DFT results

r2SCAN meta-GGA predicts that MgZn2Te3 in Imm2 (+3% biaxial strain in the (001) plane) has a lattice parameter a of 4.525 Å, a unit-cell parameter b of 13.62 Å, a unit cell dimension c of 6.029 Å, a ρ of 4.807 g/cm3, a mean nearest-neighbor separation of 2.689 Å and a d_min(Mg–first shell) of 2.788 Å.
GGA-PBE gives the lutetium iron boride LuFeB4 in Pbam a lattice parameter a of 5.829 Å, a unit-cell parameter b of 11.27 Å and a unit cell dimension c of 3.318 Å.
GGA-PBE gives BC2P in P2221 a lattice parameter a of 4.056 Å, a unit-cell parameter b of 4.079 Å, a unit cell dimension c of 4.035 Å, a ρ of 3.273 g/cm3, a mean nearest-neighbor separation of 1.711 Å and a d_min(C–first shell) of 1.659 Å.
GGA-PBEsol gives GeSiO4 in C2 (uniaxial [001] strain of -1.5%) a lattice parameter a of 8.961 Å, a unit-cell parameter b of 5.061 Å, a unit cell dimension c of 8.298 Å, a ρ of 2.908 g/cm3, a mean nearest-neighbor separation of 1.673 Å and a d_min(Si–first shell) of 1.617 Å.
GGA-PBEsol gives the lanthanum ruthenium silicide LaRuSi in P4/nmm (-3% biaxial strain parallel to (001)) a lattice parameter a of 4.083 Å, a unit cell dimension c of 7.234 Å, a ρ of 7.381 g/cm3, a mean nearest-neighbor separation of 2.619 Å, a d_min(Ru–first shell) of 2.383 Å and a maximum distance from Ru to its first-shell neighbors of 2.383 Å. Experimentally, unstrained LaRuSi (P4/nmm) has a = 4.211, c = 7.078 Å (diffraction).
GGA-PBE predicts that cubic SrZrO3 has a lattice parameter a of 4.173 Å, a ρ of 5.185 g/cm3, a mean nearest-neighbor separation of 2.259 Å, a d_min(O–first shell) of 2.086 Å and a maximum distance from O to its first-shell neighbors of 2.086 Å. As measured, SrZrO3 (Pm-3m) has a = 4.154 Å (cubic perovskite, high-temperature phase, stable above 1360 K) and a density of 5.48 g/cm³ (cubic perovskite, pycnometry).
GGA-PBEsol predicts that TaMn2 intermetallic in P63/mmc has a lattice parameter a of 4.747 Å, a unit cell dimension c of 7.794 Å, a ρ of 12.70 g/cm3, a mean nearest-neighbor separation of 2.476 Å, a d_min(Ta–first shell) of 2.775 Å and a maximum distance from Ta to its first-shell neighbors of 2.920 Å. In the lab, it shows a = 4.852, c = 7.911 Å (MgZn2 type (C14)).
PBE+U gives LiCoSi2O6 in Cc a lattice parameter a of 7.368 Å, a unit-cell parameter b of 7.308 Å, a unit cell dimension c of 10.40 Å and a β (conventional cell) of 109.5 deg.
GGA-PBEsol gives the titanium hafnium oxide Ti2HfO5 in Cm (+1.2% biaxial strain parallel to (001)) a lattice parameter a of 9.927 Å, a unit-cell parameter b of 4.000 Å, a unit cell dimension c of 9.467 Å, a ρ of 6.262 g/cm3, a mean nearest-neighbor separation of 1.983 Å and a d_min(O–first shell) of 1.849 Å.
r2SCAN meta-GGA predicts that Ti8CN3 in P2/m (external pressure of 12 GPa) has a lattice parameter a of 4.881 Å, a unit-cell parameter b of 3.006 Å, a unit cell dimension c of 9.729 Å, a ρ of 5.082 g/cm3, a mean nearest-neighbor separation of 2.039 Å and a d_min(Ti–first shell) of 2.033 Å.
GGA-PBEsol predicts that the zirconium vanadium oxide Zr3VO8 in Pm-3m (external pressure of 2 GPa) has a lattice parameter a of 4.973 Å, a ρ of 6.112 g/cm3, a mean nearest-neighbor separation of 2.120 Å, a d_min(V–first shell) of 2.104 Å, a maximum distance from V to its first-shell neighbors of 2.104 Å and a volume change of -0.770 %.
GGA-PBEsol predicts that the copper gallium indium selenide Cu2GaInSe4 in I-4 has a lattice parameter a of 5.662 Å, a unit cell dimension c of 11.36 Å, a ρ of 5.724 g/cm3, a mean nearest-neighbor separation of 2.420 Å, a d_min(Ga–first shell) of 2.444 Å and a maximum distance from Ga to its first-shell neighbors of 2.444 Å.